Computed values

LAK gives LiZn (space group Pm-3m) a N(E) within ~0.2 eV of E<sub>F</sub> of 0.283 states/eV per atom.

revTPSS gives TaWS2Se2 (space group P3m1) (+1.5% uniaxial strain along [11-20]) a N(E) within ~0.2 eV of E<sub>F</sub> of 0.424 states/eV per atom.

PBEsol gives Ca<sub>3</sub>Pb (space group Pm-3m, no. 221) (remark: doubtful) a N(E) within ~0.2 eV of E<sub>F</sub> of 0.284 states/eV per atom.

PBEsol predicts that tetragonal CsO2 (space group I4/mmm) (-3.6% biaxial strain in the (001) plane) has a N(E) within ~0.2 eV of E<sub>F</sub> of 2.088 states/eV per atom, a ⟨v<sub>F</sub>⟩ of 1.034 10⁵ m/s, an elastic strain energy of 13.64 meV per atom and an average of the two in-plane principal stresses (tension taken as positive) of -2.686 GPa.

PBEsol gives SrMn<sub>2</sub>As<sub>2</sub> (space group P-3m1, no. 164) (remark: not the ground state) a N(E) within ~0.2 eV of E<sub>F</sub> of 0.772 states/eV per atom, a DOS spin polarization near E<sub>F</sub> of -11.49 % and a largest single-site spin moment (m<sub>max</sub>) of 2.365 μ_B. When SrMn2As2 (trigonal CaAl2Si2-type, P-3m1) is measured, the ordered moment is 3.6 μB (for Mn, neutron diffraction).

LDA predicts that RuPtNi<sub>2</sub>Si<sub>4</sub> (space group Pm, no. 6) has a N(E) within ~0.2 eV of E<sub>F</sub> of 0.361 states/eV per atom.

PBEsol predicts that V<sub>8</sub>CO (space group P4/mmm, no. 123) (at a pressure of 6 GPa) has a N(E) within ~0.2 eV of E<sub>F</sub> of 1.255 states/eV per atom.

PBE predicts that dichromium nitride (space group P-31m, no. 162) (same cell size and shape as Ta<sub>2</sub>N) has a N(E) within ~0.2 eV of E<sub>F</sub> of 1.395 states/eV per atom, a DOS spin polarization near E<sub>F</sub> of 27.64 % and a largest single-site spin moment (m<sub>max</sub>) of 0.754 μ_B.

LDA predicts that SbVS<sub>4</sub> (space group P-6m2, no. 187) (same cell size and shape as SbVSe<sub>4</sub>) has a N(E) within ~0.2 eV of E<sub>F</sub> of 0.648 states/eV per atom, a DOS spin polarization near E<sub>F</sub> of -33.30 % and a largest single-site spin moment (m<sub>max</sub>) of 0.665 μ_B.

PBEsol gives Ti<sub>4</sub>C<sub>3</sub>N (space group R-3m, no. 166) (same cell size and shape as Hf<sub>4</sub>C<sub>3</sub>N) a N(E) within ~0.2 eV of E<sub>F</sub> of 0.241 states/eV per atom.

BLYP predicts that Mg2Zn (space group P-62m) has a N(E) within ~0.2 eV of E<sub>F</sub> of 0.375 states/eV per atom.

PBEsol predicts that Ce<sub>2</sub>AuO<sub>4</sub> (space group I4/mmm, no. 139) has a N(E) within ~0.2 eV of E<sub>F</sub> of 1.399 states/eV per atom, a DOS spin polarization near E<sub>F</sub> of 89.80 % and a largest single-site spin moment (m<sub>max</sub>) of 0.773 μ_B.

PBEsol gives SnGeSi (space group Imm2) (+0.8% biaxial strain in the (100) plane) a N(E) within ~0.2 eV of E<sub>F</sub> of 0.103 states/eV per atom, an elastic strain energy of 1.132 meV per atom and an average of the two in-plane principal stresses (tension taken as positive) of 0.968 GPa.

PBEsol predicts that SbGaPAs (space group R3m, no. 160) has a N(E) within ~0.2 eV of E<sub>F</sub> of 0.233 states/eV per atom and a ⟨v<sub>F</sub>⟩ of 4.161 10⁵ m/s.

SCAN gives dihafnium nitride (space group P4<sub>2</sub>/mnm, no. 136) (at a pressure of 4 GPa) a N(E) within ~0.2 eV of E<sub>F</sub> of 0.404 states/eV per atom.

PBEsol predicts that hexagonal titanium diboride (applied [0001]–[1-100] shear of +3.38%) has a N(E) within ~0.2 eV of E<sub>F</sub> of 0.124 states/eV per atom, an elastic strain energy of 8.230 meV per atom and a shear stress of 9.325 GPa.